a (010)-oriented Ga<sub>3</sub>Al<sub>2</sub>N<sub>2</sub>Sb<sub>3</sub> surface (Cm) (5.7 Å thick film) was studied in HSE06, where its computed band gap E<sub>g</sub> equals 1.11 eV.
Within PBEsol, a film with its surfaces parallel to the (010) planes of InPd<sub>4</sub>Sb<sub>3</sub> (film thickness ~11 Å, plane indexed on the ordered lattice, P replacing the outermost Sb atoms) is found to have a computed band gap E<sub>g</sub> of 0.00 eV.
Within HSE06, RuRh<sub>5</sub>Al<sub>6</sub> (Immm) is found to have a computed band gap E<sub>g</sub> of 0.00 eV.
Within BEEF-vdW, a (100)-oriented BaIr<sub>2</sub>Sn<sub>2</sub> surface (I4/mmm) (6.7 Å thick film) is found to have a computed band gap E<sub>g</sub> of 0.00 eV.
Within HSE06, a (100)-oriented YbMgGe surface (Pnma) (10.8 Å thick film) is found to have a computed band gap E<sub>g</sub> of 0.00 eV.
a (010)-oriented Ta<sub>6</sub>W<sub>5</sub>Mo surface (Immm) (13.6 Å thick film) was studied in HISS, where its computed band gap E<sub>g</sub> equals 0.00 eV.
Mg<sub>5</sub>Cu (P-62m) was studied in HSE06, where its computed band gap E<sub>g</sub> equals 0.00 eV.
A film with its surfaces parallel to the (100) planes of FeGe<sub>2</sub> (ca. 9 Å thick, outermost germanium exchanged for silicon) was studied in HSE06, where its computed band gap E<sub>g</sub> equals 0.00 eV.
a (10-11)-oriented 4H-Ge surface (hydrogen-terminated film, 10.9 Å thick) was studied in PBEsol, where its computed band gap E<sub>g</sub> equals 0.67 eV.
Within HISS, the (11-20) surface of KHS (R3m) (7.4 Å film) is found to have a computed band gap E<sub>g</sub> of 4.42 eV.
Within HISS, a (11-20)-oriented AlSnO<sub>3</sub> surface (P-31m) (7.5 Å thick film) (remark: doubtful: a missing or small moment may come from starting with too little spin, or none) is found to have a computed band gap E<sub>g</sub> of 0.00 eV.
a (001)-oriented TaNbGe surface (Pnma) (16.9 Å thick film) was studied in HSE03, where its computed band gap E<sub>g</sub> equals 0.00 eV.
Within HSE06, a (001)-oriented Au<sub>3</sub>In surface (Pmmn) (20.5 Å thick film) is found to have a computed band gap E<sub>g</sub> of 0.00 eV.
Cd4HgSTe4 (R3m) was studied in r2SCAN, where its computed band gap E<sub>g</sub> equals 0.34 eV.
a (11-20)-oriented KTl surface (P6<sub>3</sub>/mmc) (10.7 Å thick film) was studied in HSE06, where its computed band gap E<sub>g</sub> equals 0.00 eV.
LaYTe<sub>2</sub>O<sub>2</sub> (Aea2) was studied in HSE06, where its computed band gap E<sub>g</sub> equals 0.00 eV.
Within HSE06, a (110)-oriented NaTl<sub>2</sub>AlF<sub>6</sub> surface (Fm-3m) (5.9 Å thick film) is found to have a computed band gap E<sub>g</sub> of 5.44 eV.
inverse Heusler Mn<sub>2</sub>CoSi (F-43m) was studied in r²SCAN-L (remark: doubtful), where its computed band gap E<sub>g</sub> equals 0.00 eV.
InAl4As4Sb (Imm2) was studied in EV93, where its computed band gap E<sub>g</sub> equals 1.04 eV.
Within r2SCAN, a (010)-oriented MoRhP surface (Pnma) (7.8 Å thick film) is found to have a computed band gap E<sub>g</sub> of 0.00 eV.
Within HSE06, Sr<sub>3</sub>PdSn<sub>3</sub>Bi<sub>2</sub> (P-62m) is found to have a computed band gap E<sub>g</sub> of 0.00 eV.
Within r2SCAN, a (010)-oriented HfTiNiSi<sub>3</sub> surface (Amm2) (7.4 Å thick film) is found to have a computed band gap E<sub>g</sub> of 0.00 eV.
Within HISS, the (010) surface of SrMnZrN3 (P21/m) (9.9 Å film) is found to have a computed band gap E<sub>g</sub> of 1.25 eV.
Within HSE06, In<sub>2</sub>AsSb (P4/nmm) is found to have a computed band gap E<sub>g</sub> of 0.00 eV. Experimentally, InAs0.50Sb0.50 (alloy, zinc blende, F-43m) has a band gap of 0.11 eV (film, 5 K, magneto-infrared transmission).
Within r2SCAN, BaSrNiO4 (Cmcm) is found to have a computed band gap E<sub>g</sub> of 0.00 eV.
a (010)-oriented NbRuP surface (Pnma) (5.6 Å thick film) was studied in TM, where its computed band gap E<sub>g</sub> equals 0.00 eV.
SrNiSn<sub>2</sub> (P2<sub>1</sub>/m) was studied in PBEsol, where its computed band gap E<sub>g</sub> equals 0.00 eV.
a (110)-oriented In<sub>2</sub>TeS surface (Pmn2<sub>1</sub>) (6.3 Å thick film) was studied in HSE06 (remark: doubtful), where its computed band gap E<sub>g</sub> equals 2.03 eV.
a (100)-oriented CoGe<sub>2</sub> surface (C2/m) (3.6 Å thick film) was studied in HISS, where its computed band gap E<sub>g</sub> equals 0.00 eV. Experimentally, bulk CoGe2 (phase not stated) has a band gap of 0 eV (metallic, no gap).
a (10-11)-oriented hexagonal U<sub>2</sub>N<sub>3</sub> surface (8.3 Å thick film) was studied in PBEsol, where its computed band gap E<sub>g</sub> equals 0.00 eV.
LiHg<sub>2</sub>InS<sub>4</sub> (Pmn2<sub>1</sub>) was studied in HSE06, where its computed band gap E<sub>g</sub> equals 1.84 eV.
Within PBEsol, a (100)-oriented Zn<sub>5</sub>S<sub>4</sub>Te surface (I-4) (17.4 Å thick film) is found to have a computed band gap E<sub>g</sub> of 1.57 eV.